Computed values

[GGA-PBEsol] tetragonal La2HgSnO6 (space group P4/mmm): theoretical band gap = 0.00 eV
[GGA-PBEsol] MnP-type MoAs (remark: doubtful: it includes the strain energy of another functional's geometry): formation energy = -0.28 eV per atom
[GGA-PBE] tetragonal Li2FeCoP2 (space group P-4m2), (001)-plane biaxial strain: -1%: energy relative to the unstrained cell = 2.144 meV/atom, mean in-plane stress, positive in tension = -2.474 GPa
[GGA-PBEsol] InN, (11-20)-plane biaxial strain: -1%: strain normal to the (11-20) plane = 0.947 %
[DFT-LDA] monoclinic Hf2SSeTe2 (space group Cm) (remark: doubtful: it includes the strain energy of another functional's geometry): formation energy = -1.14 eV per atom
[GGA-PBEsol] tetragonal CrAu4 (space group I4/m), at the lattice parameters of TiAu4: density of states within about 0.2 eV of the Fermi level = 0.510 states/eV per atom, spin polarisation near the Fermi level = 29.77 %, largest spin moment on one atom = 3.513 μB [measured: unstrained CrAu4 (Au4X structure, I4/m): ordered moment 3.2 μB (for Cr, literature magnetic measurement)]
[GGA-PBEsol] monoclinic LiCrS2 (space group C2/m), uniaxially strained by +1% along [001]: largest spin moment on one atom = 2.658 μB, energy relative to the unstrained cell = 0.385 meV/atom, uniaxial stress, positive in tension = 0.957 GPa [measured: unstrained LiCrS2 (phase not stated): ordered moment 2.26 μB (for Cr, 4.2 K)]
[BLYP] Sb2SeTe2, nanosheet: electron affinity = 4.37 eV
[MACE-MPA-0 (machine-learned potential)] orthorhombic WPdSi (space group Pnma): volume = 13.9 Å³ per atom
[PET-OMat-S (machine-learned potential)] trigonal Mn2PCl (space group P3m1) (remark: not the ground state; doubtful: it relaxed to a cell whose proportions differ from the given one's by over 8%): volume = 20.9 Å³ per atom
[PBEsol+U] Cu4AlGa3O8 (space group P-3m1): theoretical smallest direct gap = 2.325 eV
[GGA-PBE] MnIr5In2B2 (space group P4/mbm): largest spin moment on one atom = 3.620 μB
[MACE-MPA-0 (machine-learned potential)] monoclinic HfZrNb2O8 (space group Pm) (remark: without LO-TO splitting): highest zone-center phonon frequency = 573 cm⁻¹
[GGA-PBEsol] ScGaAl2N4 (space group Pm), +4.5% biaxial strain in the (010) plane, other dimensions held: mean distance to the nearest neighbour = 1.973 Å, shortest distance from Al to its first shell of neighbours = 1.939 Å, longest distance from Al to its first shell of neighbours = 2.027 Å
[GGA-PBE] tetragonal Na4MgTe2Cl2 (space group I4/mmm), uniaxially strained by -1.5% along [110] (remark: without LO-TO splitting): highest zone-center phonon frequency = 282 cm⁻¹
[GGA-PBE] orthorhombic ZrSi (space group Cmmm): density of states within about 0.2 eV of the Fermi level = 0.469 states/eV per atom
[HSE06@PBE] orthorhombic Te2MoO9 (space group Cmmm): theoretical smallest direct gap = 2.579 eV
[MACE-MPA-0 (machine-learned potential)] monoclinic Au3Pd5Sn8 (space group Pm): formation energy = -0.39 eV per atom
[rev-vdW-DF2] orthorhombic Bi2FeAlO6 (space group Pmm2), (001)-plane biaxial strain: +1% (remark: not the ground state; doubtful): hole mass (harmonic mean over directions) = 3.141 m_e
[r²SCAN] monoclinic K2SnCl6 (space group P2_1/c): energy relative to the Fm-3m structure = -7.90 meV/atom
[GGA-PBE] tetragonal YScGaN3 (space group I4mm) (remark: doubtful): hole mass (harmonic mean over directions) = 0.406 m_e
[HSEsol] monoclinic HfSn2GeO8 (space group Cm): theoretical band gap = 3.49 eV
[GGA-PBEsol] trigonal KLiCu2Te2 (space group P-3m1): mean electron effective mass = 0.16 electron masses
[GGA-PBEsol] trigonal ordered Sn0.5Ge0.5 (space group P3m1): volume = 28.6 Å³ per atom